According to GGA-PBEsol, KAgAlF5 (Pmmm, no. 47) (sheared by +2.25% between the [001] and [100] axes) has an average electron effective mass of 0.65 m_e.
According to PBEsol+D3(BJ), RbN2 (I4/mmm, no. 139) (at the lattice parameters of CsN2) has a DOS near EF (about ±0.2 eV) of 0.757 states/eV per atom and an average band velocity magnitude at EF of 2.941 10⁵ m/s.
At the GGA-PBE level, SnGe5N8 (F-43m) shows a volume per atom of 11 Å³/atom.
At the GW (G₀W₀@PBE) level, rhombohedral NaAsF6 shows a theoretical E_gap of 10.5 eV.
According to PET-OMAD-S+D3(BJ) (machine-learned potential), Al4As3Sb (R3m) (+3.6% biaxial strain in the (10-10) plane) has an E_strain of 22.73 meV per atom and a half-trace of the in-plane stress tensor (compression negative) of 4.177 GPa.
At the GGA-PBEsol level, TaSiGe2 (R3m, no. 160) shows a volume per atom of 23 Å³/atom.
According to HSE06@PBE, ordered Mg0.5Zn0.5O (R-3m, no. 166) has a theoretical E_gap of 4.8 eV. When Mg0.5Zn0.5O (alloy, P63mc) is measured, the band gap is 4.5 eV (film).
At the GGA-PBEsol level, MgScS2I (I-4m2, no. 119) ((001)-plane biaxial strain: -0.75%) shows a volume per atom of 26 Å³/atom.